First-principles data

RuPtGeSi in P21, No. 4, +1.5% equibiaxial strain in (010) / GGA-PBE / lattice constant a: 4.938 Å / lattice constant b: 4.750 Å / lattice constant c: 4.965 Å / density: 11.32 g/cm³ / mean distance to the nearest neighbour: 2.528 Å / shortest distance from Ge to its first shell of neighbours: 2.561 Å
TiPd2Zn in P4/mmm, No. 123 / RPBE / density of states within about 0.2 eV of the Fermi level: 0.978 states/eV per atom / mean Fermi velocity: 2.576 10⁵ m/s
SnC3O8 in C2, No. 5 / r2SCAN+rVV10 (remark: doubtful) / hole mass (harmonic mean over directions): 3.663 m_e
MgZnSe2 in P3m1 / SevenNet-0 (machine-learned potential) / volume: 25.3 Å³/atom
RhCo in P3m1, No. 156 / GGA-PBEsol / magnetic moment: 1.06 μB/atom
Ta2Se5 in Cmmm / rSCAN (remark: doubtful: it includes the strain energy of another functional's geometry) / formation energy: -0.48 eV/atom
BiVTe4 in Cmmm, at 0.5 GPa / GGA-PBEsol / magnetic moment: 0.14 μB/atom
w-AlN, under 9 GPa pressure / GW (G0W0@PBEsol) / calculated smallest direct gap: 6.019 eV [experiment: AlN (2H, P63mc) at ambient pressure: band gap = 6.2 eV (direct)]
ordered BaHf0.5Zr0.5O3 in P4/mmm, No. 123 / GGA-PBEsol / lowest optical phonon at the zone centre (negative if imaginary): 80.20 cm⁻¹ / mean electronic relative permittivity: 4.830 / long-wavelength refractive index (mean over directions): 2.198 / birefringence (extraordinary less ordinary index): -0.001
cubic InP in F-43m, No. 216, +1% equibiaxial strain in (001) / PET-OMAD-S+D3(BJ) (machine-learned potential) / energy relative to the unstrained cell: 1.242 meV/atom / mean in-plane stress, positive in tension: 0.819 GPa
ordered AlAs0.5Sb0.5 in P3m1, No. 156 / GGA-PBE / volume: 26.8 Å³/atom
MnFeIn4O8 in F-43m, No. 216, +2% equibiaxial strain in (001) / GGA-PBEsol (remark: not the ground state) / volume: 13.2 Å³/atom
hexagonal CsMgCl3, -1.2% equibiaxial strain in (0001) / SevenNet-l3i5 (machine-learned potential) / volume: 29.3 Å³/atom
LaScTa2O8 in Cm, No. 8, -1% equibiaxial strain in (001) / GGA-PBEsol / energy relative to the unstrained cell: 2.162 meV/atom / mean in-plane stress, positive in tension: -2.430 GPa
Mo4Hf4CN7 in Amm2, at 5 GPa / GGA-PBEsol / calculated band gap: 0.00 eV
L1₀-ordered AuAg, -3% axial strain in the [100] direction / MACE-MPA-0 (machine-learned potential) (remark: without LO-TO splitting) / highest zone-center phonon: 139 cm-1
rutile TiO2 in P42/mnm, No. 136 / LDA / volume: 10.1 Å³/atom [experiment: volume = 10.40 Å³/atom (diffraction)]
ordered In0.5Al0.5P in P-4m2, No. 115, +1% axial strain in the [001] direction / r2SCAN+rVV10 / energy relative to the unstrained cell: 0.525 meV/atom / uniaxial stress, positive in tension: 0.740 GPa
LiFeS2 in C2/m, No. 12 / PW91 / magnetic moment: 0.00 μB/atom
Ba2FeSnO6 in Pmmm / GGA-PBEsol / formation energy: -2.13 eV/atom
RbF in P63/mmc, No. 194 / GGA-PBE / lowest optical phonon at the zone centre (negative if imaginary): 60.95 cm⁻¹
TiVMnCu in P4mm, No. 99 / PET-OMat-S (machine-learned potential) (remark: without LO-TO splitting) / highest zone-center phonon: 316 cm-1
HfZrN in Pm / SCAN / density of states within about 0.4 eV of the Fermi level: 0.430 states/eV per atom
NiPS3 in C2/m, +1.2% uniaxial strain along [010] / PBE+D3(BJ) (remark: not the ground state) / longest distance from S to its first shell of neighbours: 2.051 Å / mean transverse strain: -0.263 %
Ba2TiNbS6 in P-3m1 / GGA-PBE / density of states within about 0.2 eV of the Fermi level: 0.107 states/eV per atom
SnC in P63mc, No. 186 / GW (G0W0@PBEsol) / calculated smallest direct gap: 1.407 eV
GeSb2Se2Te2, freestanding sheet / GGA-PBEsol / calculated smallest direct gap: 0.750 eV
AuCuIn4 in I422, No. 97 / r²SCAN (remark: doubtful: the k-mesh, or the interpolation on it, may be too coarse) / density of states within about 0.2 eV of the Fermi level: 0.347 states/eV per atom
NbSSe in R3m, No. 160 / GFN1-xTB (tight binding) / density of states within about 0.2 eV of the Fermi level: 1.437 states/eV per atom / mean Fermi velocity: 1.213 10⁵ m/s
SnV2CGe2 in I-4m2, No. 119, using the SnSi2CGe2 cell parameters / GGA-PBE / density of states within about 0.2 eV of the Fermi level: 0.831 states/eV per atom
InNaS in P4/mmm / GGA-PBEsol / density of states within about 0.2 eV of the Fermi level: 0.327 states/eV per atom / mean Fermi velocity: 6.153 10⁵ m/s
Al3As2Sb in Cm, No. 8, +1% equibiaxial strain in (001) / r²SCAN / electron effective mass: 0.35 m_e